Calculated properties

AgCrSe4Zr (#10) by HSEsol → net magnetic moment μ 0.43 μB/atom
Bi2MnS4, atomically thin sheet, -1% biaxial strain in its plane by DFT (PBEsol) → net magnetic moment μ 0.71 μB/atom
FeLa4Mn3Si4 (#25), +3% biaxial strain in the (001) plane by WC → net magnetic moment μ 0.40 μB/atom
Ca3Ce3Sn2 (#47) by DFT (PBE) → net magnetic moment μ 0.50 μB/atom
Ba3Ir2MnO9 (P63/mmc) by DFT (r2SCAN) → net magnetic moment μ 0.46 μB/atom
Li6SbFe5O12 (C2) by DFT (r2SCAN) → net magnetic moment μ 0.19 μB/atom
Fe2La (#227), spins alternating (001) planes by DFT (LDA) → net magnetic moment μ 0.00 μB/atom
FeW (#65), +2% uniaxial strain along [001] by DFT (PBE) → net magnetic moment μ 0.00 μB/atom
Mn5NiO8 (P1) by PBE+U → net magnetic moment μ 0.64 μB/atom
Fe2IrNi2Pd3 (#47) by DFT (PBEsol) → net magnetic moment μ 1.13 μB/atom
Mn3O8Sc2 (#64) by PBE+U → net magnetic moment μ 0.85 μB/atom
Ca2F14Mn3Sr2 (#189) by DFT (r2SCAN) → net magnetic moment μ 0.24 μB/atom
BaNi2O8P2 (#148) by revPBE → net magnetic moment μ 0.00 μB/atom
CuNi (#221) by DFT (LDA) → net magnetic moment μ 0.00 μB/atom
GdLaO2Te (#156) by PW91 → net magnetic moment μ 1.40 μB/atom
NbV3O8 (C222) by DFT (PBEsol) → net magnetic moment μ 0.33 μB/atom
NaCrSe2 (R-3m) by SCAN → net magnetic moment μ 0.75 μB/atom; vs measured: saturation moment per atom 0.75 μB (single crystal, in a saturating field, 2 K, SQUID magnetometry)
GdP2Pd2 (#139) by DFT (r2SCAN) → net magnetic moment μ 1.40 μB/atom
O2V (#74) by AM05 → net magnetic moment μ 0.32 μB/atom
L10 FePd (P4/mmm), at 2.5 GPa by DFT (PBEsol) → net magnetic moment μ 1.60 μB/atom; vs measured: Fe0.5Pd0.5 (alloy, Fm-3m) at ambient pressure: saturation moment per atom 1.586 μB
Bi3Fe2NiO9 (#12) by PBE+U → net magnetic moment μ 0.00 μB/atom
LiTiV2O6 (Cm), -1.6% biaxial strain in the (100) plane by DFT (PBEsol) → net magnetic moment μ 0.30 μB/atom
AlCr4CuS8 (#216), -0.5% biaxial strain in the (111) plane by DFT (PBE) → net magnetic moment μ 0.86 μB/atom
CuMnSe2 (#166) by LAK → net magnetic moment μ 1.00 μB/atom
MoReTe4 (P-6m2) by DFT (LDA) → net magnetic moment μ 0.02 μB/atom
CdCuO8W2 (#3) by PBE+U → net magnetic moment μ 0.08 μB/atom
FeLa2O6Sc (#148) by LDA+U (remark: not the ground state) → net magnetic moment μ 0.50 μB/atom
Ge2HfNi4 (#136) by DFT (PBE) → net magnetic moment μ 0.00 μB/atom
FeMnNiPt (#65) by AM05 → net magnetic moment μ 1.67 μB/atom
CoFe2Ni3Pd2 (#12) by DFT (PBE) → net magnetic moment μ 1.25 μB/atom
LiMnSeTe (Cm), -1.5% uniaxial strain along [100] by DFT (PBEsol) → net magnetic moment μ 0.00 μB/atom
Mg2MnSe3 (C2/m) by DFT (r2SCAN) → net magnetic moment μ 0.00 μB/atom